First-principles data

Task: estimate the PBE result for the (001) surface of Ti3Te4 in C2/m (18.6 Å film).
Answer: average nearest-neighbor distance ⟨dNN⟩ 2.705 Å, geometric slab thickness excluding atomic radii 17.87 Å and min. internuclear distance 2.567 Å

Task: estimate the PBE0 result for Sb substituting for Bi (site 2 of 2) in YScPt2Bi2 in P-4m2 (1 in 8).
Answer: calculated HOMO-LUMO gap 0.000 eV

Task: estimate the PBE result for a (10-11)-oriented surface of rhombohedral Sn4As3 in R-3m (slab thickness = 10.6 Å).
Answer: work function 4.4 eV

Experiment gives MoN (phase not stated) a formation enthalpy of -70 kJ/mol.
Task: estimate the vdW-DF-cx result for hexagonal MoN in P63/mmc (remark: doubtful: it includes the strain energy of another functional's geometry).
Answer: formation energy per atom -0.8 eV/atom

Q: What does r2SCAN give for a (100)-oriented surface of tetragonal PdPt in P4/nmm (slab thickness = 6.9 Å)?
A: The N(E) within ~0.2 eV of EF is 1.745 states/eV per atom.

Q: What does PBE give for the (100) surface of InGa4As5 in Imm2 (8.3 Å film)?
A: The surface energy is 0.5 J/m².

Q: What does GFN1-xTB (tight binding) give for trigonal InGa5P3As3 in P31m?
A: The GH is 32.79 GPa, the Hill-averaged Young's modulus is 84.31 GPa, the highest Γ-point phonon frequency of the simulation cell is 324.4 cm-1, the enthalpy of mixing ΔH_mix from the P3m1 end members In2PAs and Ga2PAs is -93.89 meV atom⁻¹, the Hill-averaged Poisson ratio is 0.285 and the empirical Vickers hardness estimate is 4.952 GPa.

Q: What does revPBE give for monoclinic Y2ScAlN4 in P2/m (remark: doubtful)?
A: The CBM effective mass is 0.22 m0.

Q: What does PBE give for the (11-20) surface of KO3Cl phase II in R3m (8.6 Å film) (remark: doubtful: it includes the strain energy of another functional's geometry)?
A: The surface energy is 0.1 J/m².

Task: estimate the SevenNet-l3i5+D3(BJ) (machine-learned potential) result for BaSr4Ta2Nb2O15 in P3m1.
Answer: average volume per atom 14 Å^3/atom

Q: What does HSE06@PBE give for cubic CdZnIn4O8 in F-43m?
A: The calculated largest energy gap near the Fermi level is 2.423 eV and the calculated HOMO-LUMO gap is 2.423 eV.

Q: What does MACE-MPA-0 (machine-learned potential) give for monoclinic Mg2CdZnO4 in Pm?
A: The average volume per atom is 13 Å^3/atom.

Task: estimate the r2SCAN result for a neutral O interstitial in PdAs2 in Pa-3 (24-atom cell).
Answer: N(E) within ~0.4 eV of EF 0.216 states/eV per atom

Q: What does RPBE give for GeSi2N4 in Pm?
A: The calculated largest energy gap near the Fermi level is 3.826 eV and the calculated HOMO-LUMO gap is 3.826 eV.

Task: estimate the PBEsol result for a (11-20)-oriented surface of trigonal CdHgS2 in P3m1 (slab thickness = 4.2 Å).
Answer: average nearest-neighbor distance ⟨dNN⟩ 2.442 Å, geometric slab thickness excluding atomic radii 2.465 Å and min. internuclear distance 2.440 Å

When CdTe (P63mc) is measured, the band gap is 1.47 eV (film, UV-Vis absorption).
Q: What does PBE0@PBE give for wurtzite CdTe?
A: The calculated electronic band gap is 2.0 eV.

Q: What does HSE06 give for the Si_Ge defect (site 2 of 2) in trigonal Ge2SbAsTe5 in P3m1 (1 out of 8) (remark: doubtful: the step to a band edge, which was taken from another method's bands, may not hold here)?
A: The calculated largest energy gap near the Fermi level is 0.323 eV and the calculated HOMO-LUMO gap is 0.323 eV.

Q: What does r2SCAN give for a neutral Ru vacancy in RuCuAl in F-43m (24-atom cell)?
A: The calculated HOMO-LUMO gap is 0.000 eV.

Task: estimate the mBJ result for Pb substituting for In in ScInAl2N4 in I-4 (under -1% of biaxial strain in the (001) plane, 1 in 4) (remark: doubtful: the moment doesn't fit the electron count, so bands are partly filled on this k-mesh).
Answer: total spin magnetic moment of the cell 0.778 μ_B and highest spin magnetic moment among all atomic sites 0.139 μ_B

Task: estimate the PBEsol result for a (100)-oriented surface of monoclinic SnSi3 in P2/m (film thickness: 5.7 Å, termination: H).
Answer: ionisation energy 4.9 eV

Task: estimate the PBE result for trigonal Cu2InGaO4 in P-3m1.
Answer: formation energy per atom -1.2 eV/atom

Task: estimate the PBEsol result for the As_Te defect in a sheet of CuTe (1 out of 16).
Answer: N(E) within ~0.4 eV of EF 0.331 states/eV per atom

Q: What does HSE06@PBE give for a (100)-oriented surface of orthorhombic BaSrO4 in Pmn21 (slab thickness = 5.1 Å)?
A: The calculated minimum direct band gap is 3.869 eV.

Task: estimate the PET-OMat-S (machine-learned potential) result for cubic ZrPdSn in F-43m.
Answer: highest Γ-point phonon frequency of the simulation cell 199.7 cm-1